DFT results

alpha-MnS (space group Fm-3m); r2SCAN meta-GGA (remark: not the ground state); density of states within about 0.2 eV of the Fermi level 0.131 states/eV per atom; spin polarisation near the Fermi level 28.41 %; shear modulus (Hill average) 43.50 GPa; Young's modulus (Hill average) 109.8 GPa; elastic constant C11 131.8 GPa; elastic constant C12 49.36 GPa [observed: C11 = 143 GPa (NaCl structure), C12 = 74 GPa (NaCl structure)]
InFeNiO4 (space group R3m); DFT (PBE) (remark: doubtful); density of states within about 0.2 eV of the Fermi level 0.843 states/eV per atom; largest spin moment on one atom 3.610 μB
Ga2NAs (space group R3m); PBE+D3(BJ); density of states within about 0.2 eV of the Fermi level 0.129 states/eV per atom
Ti3AlC (space group Pm-3m); DFT-LDA; density of states within about 0.2 eV of the Fermi level 0.612 states/eV per atom
Sr2TiNbO6 (space group I4/m); r2SCAN meta-GGA; density of states within about 0.2 eV of the Fermi level 0.219 states/eV per atom
δ-niobium nitride; DFT (PBE) (remark: doubtful); density of states within about 0.2 eV of the Fermi level 0.435 states/eV per atom
Pd5TlAs (space group P4/mmm), +1% uniaxial strain along [100]; DFT (PBEsol); density of states within about 0.2 eV of the Fermi level 0.153 states/eV per atom; energy relative to the unstrained cell 0.574 meV/atom; uniaxial stress, positive in tension 1.138 GPa
D03 Cu3Sn; LAK; density of states within about 0.2 eV of the Fermi level 0.198 states/eV per atom; mean Fermi velocity 13.03 10⁵ m/s
LiAgAsCl (space group Pmmn); PBE+D4 (remark: doubtful: the k-mesh, or the interpolation on it, may be too coarse); density of states within about 0.2 eV of the Fermi level 0.220 states/eV per atom
ZrTa2Si6 (space group C222); r2SCAN meta-GGA; density of states within about 0.2 eV of the Fermi level 0.210 states/eV per atom
RhAl3 (space group Pm-3m); WC; density of states within about 0.2 eV of the Fermi level 0.318 states/eV per atom; shear modulus (Hill average) 48.68 GPa; Young's modulus (Hill average) 131.4 GPa; elastic constant C11 214.9 GPa; elastic constant C12 111.3 GPa; elastic constant C44 46.68 GPa
YBaCuFeO5 (space group P4mm); DFT-LDA (remark: doubtful); density of states within about 0.2 eV of the Fermi level 0.422 states/eV per atom
NiTe, sheet; DFT (PBEsol); density of states within about 0.2 eV of the Fermi level 0.984 states/eV per atom
cubic zirconium nitride; TPSS; density of states within about 0.2 eV of the Fermi level 0.332 states/eV per atom; mean Fermi velocity 10.24 10⁵ m/s; shear modulus (Hill average) 150.7 GPa; Young's modulus (Hill average) 378.5 GPa; elastic constant C11 558.0 GPa; elastic constant C12 108.8 GPa [observed: shear modulus = 153 GPa (rock salt, average shear modulus), Young's modulus = 500 GPa (cubic), C11 = 471 GPa (295 K, neutron scattering), C12 = 88 GPa (rock salt)]
AgCuMn2Sb2 (space group P-4m2); DFT (PBEsol); density of states within about 0.2 eV of the Fermi level 0.550 states/eV per atom; largest spin moment on one atom 3.527 μB
Tl4AsF (space group R-3m); DFT (PBEsol) (remark: doubtful); density of states within about 0.2 eV of the Fermi level 0.319 states/eV per atom